At the HISS level, tetragonal AlRuTi (I4mm, No. 107) shows an average DOS within approximately ±0.4 eV of the Fermi level of 0.196 states/eV per atom, a spin polarisation in the vicinity of the Fermi level of 82.61 %, a highest zone-center phonon frequency of the computed cell of 414.1 cm^-1, a maximum spin magnetic moment on a single atom of 0.748 μ_B and a RuAl2–RuTi2 mixing energy (I4/mmm endmembers as reference) of -14.61 meV per atom.
At the r2SCAN+rVV10 level, InCl (Cmcm) shows a calculated bandgap energy of 1.12 eV.
According to r²SCAN, tetragonal CsFH2Sr (P4/mmm, No. 123) has an average volume per atom of 22.4 A^3/atom.
At the rSCAN level, cubic AlInZr6 (Pm-3, No. 200) shows an average DOS within approximately ±0.2 eV of the Fermi level of 1.101 states/eV per atom.
At the MACE-MPA-0 (machine-learned potential) level, Mg6NiPtPd4 (I4/mmm) (+1.6% uniaxial strain along [001], other dimensions held) (remark: doubtful: it relaxed to a cell whose proportions differ from the given one's by over 8%) shows a total energy per atom referenced to zero strain of 1.282 meV per atom and a uniaxial normal stress (compression negative) of 1.586 GPa.
According to GGA-PBEsol, orthorhombic Ga3Hf2NbNi6 (Immm, No. 71) has an average volume per atom of 13.3 A^3/atom.
At the GGA-PBEsol level, hexagonal InLaO3 (P63/mmc, No. 194) (ε_[11-20] = -3%, uniaxial) shows a calculated bandgap energy of 2.19 eV.
At the HSE06 level, orthorhombic Ba5Se4Te (Immm, No. 71) (keeping the Pb5Se4Te lattice) shows a calculated bandgap energy of 1.80 eV.
According to GFN1-xTB (tight binding), rhombohedral C2GeSi7 (R3m, No. 160) (-2% equibiaxial strain in (0001)) has an average volume per atom of 17.4 A^3/atom.
At the AM05 level, Pd2LiCd5 (Cmmm) shows an average DOS within approximately ±0.2 eV of the Fermi level of 0.336 states/eV per atom.
At the GGA-PBEsol level, orthorhombic AsB2P (Pmc21, No. 26) (+2.4% equibiaxial strain in (001)) shows a total energy per atom referenced to zero strain of 18.20 meV per atom and an average in-plane normal stress (+ tensile, − compressive) of 9.252 GPa.
At the r2SCAN-L level, tetragonal BaSi2 (I41/amd, No. 141) shows an average volume per atom of 25.6 A^3/atom. In experiments on BaSi2 (P-3m1), the volume is 25.20 Å³/atom (diffraction).
At the MACE-MPA-0 (machine-learned potential) level, In3Al3PN5 (P3m1) shows a modulus of rigidity (Hill average) of 52.68 GPa, a VRH-averaged elastic modulus E of 138.9 GPa, an elastic constant C11 of 185.8 GPa, an elastic constant C12 of 74.69 GPa, an elastic constant C13 of 99.52 GPa and an elastic constant C33 of 253.9 GPa.
According to PET-OMAD-S+D3(BJ) (machine-learned potential), rhombohedral Cd4MgS2Se3 (R3m, No. 160) has an elastic constant C44 of 12.42 GPa, a Poisson's ratio from the Hill-averaged bulk and shear moduli of 0.386, a longitudinal sound speed in the polycrystalline material of 3.911 km s⁻¹, a transverse acoustic velocity v_T in polycrystalline form of 1.686 km s⁻¹ and a Debye temperature derived from elastic moduli of 192.6 K.
According to LDA, monoclinic Bi3La3SeTe2Y3 (Cm, No. 8) (external pressure of 3 GPa) has an average DOS within approximately ±0.4 eV of the Fermi level of 0.475 states/eV per atom.
According to GGA-PBEsol, rhombohedral Cd2InMgPd6Si2 (R3m, No. 160) (remark: doubtful: the cell and its end members may not have kept one structure) has a MgCdPd3Si–CdInPd3Si mixing energy (R3m endmembers as reference) of 0.192 meV per atom.
At the MACE-MPA-0 (machine-learned potential) level, black orthorhombic CsI3Pb (+1% equibiaxial strain in (001)) shows a total energy per atom referenced to zero strain of 0.490 meV per atom and an average in-plane normal stress (+ tensile, − compressive) of 0.158 GPa.
According to mBJ, trigonal Ca2Se3Sr (P-3m1, No. 164) has a hole effective mass m_h* harmonically averaged over directions of 0.530 m0.
At the HSE06+D3 level, solid hydrogen peroxide (HO) (P41212) (at 2 GPa) shows a volume change of -7.677 %.
According to vdW-DF3-opt2, ZrMoSi (Fmmm) has an average volume per atom of 16.3 A^3/atom.
At the PET-OMat-S+D3(BJ) (machine-learned potential) level, InGaTe2 (P3m1) (remark: without LO-TO splitting) shows a highest Γ-point phonon frequency of 240 cm^-1.
At the PET-OMat-S (machine-learned potential) level, monoclinic Cl6CsV (C2/m, No. 12) shows a modulus of rigidity (Hill average) of 3.58 GPa, a VRH-averaged elastic modulus E of 8.89 GPa, a Poisson's ratio from the Hill-averaged bulk and shear moduli of 0.243, a longitudinal sound speed in the polycrystalline material of 2.084 km s⁻¹, a transverse acoustic velocity v_T in polycrystalline form of 1.215 km s⁻¹ and a Debye temperature derived from elastic moduli of 123.9 K.
At the r2SCAN+SOC level, rhombohedral GeLu2MgO6 (R3, No. 146) (-1.2% equibiaxial strain in (0001)) shows an average volume per atom of 10.9 A^3/atom.
According to HSE06, trigonal N3Y2Zr (P-3m1, No. 164) (external pressure of 8 GPa) has a calculated bandgap energy of 0.00 eV.
At the PET-OMat-S (machine-learned potential) level, hexagonal NbPt3 (P63/mmc, No. 194) shows a heat of formation of -0.64 eV atom⁻¹.
According to PBEsol+SOC, rhombohedral ErO2Sc (R-3m, No. 166) has an average DOS within approximately ±0.2 eV of the Fermi level of 1.361 states/eV per atom, a maximum spin magnetic moment on a single atom of 2.516 μ_B and a maximum absolute local orbital moment of 4.049 μ_B.
At the r²SCAN level, zinc-blende OZn (ε_[001] = -2.4%, uniaxial) shows an average volume per atom of 11.8 A^3/atom. Experimentally, unstrained OZn (P63mc) has a volume of 11.80 Å³/atom (diffraction).
According to Stillinger-Weber (force field), wurtzite SZn (P63mc, No. 186) (uniaxial strain ∥ [11-20]: +2.4%, transverse dimensions constant) has a total energy per atom referenced to zero strain of 3.591 meV per atom and a uniaxial normal stress (compression negative) of 2.393 GPa.
According to PET-OMat-S (machine-learned potential), tetragonal Al3Pt4W (P4/mmm, No. 123) has an elastic constant C44 of 70.87 GPa, a Poisson's ratio from the Hill-averaged bulk and shear moduli of 0.354, a longitudinal sound speed in the polycrystalline material of 4.504 km s⁻¹, a transverse acoustic velocity v_T in polycrystalline form of 2.141 km s⁻¹ and a Debye temperature derived from elastic moduli of 291.6 K.
At the revTPSS level, orthorhombic Bi2OSe2 (Cmc21, No. 36) shows a hole effective mass m_h* harmonically averaged over directions of 0.659 m0.
According to HSE06, orthorhombic BaN3Ti2 (Immm, No. 71) has a frequency of the lowest Γ-point optical mode (negative values denote imaginary frequencies) of 139.2 cm^-1.
According to GGA-PBEsol, trigonal C3Hf2Ta (P-3m1, No. 164) has a heat of formation of -0.93 eV atom⁻¹.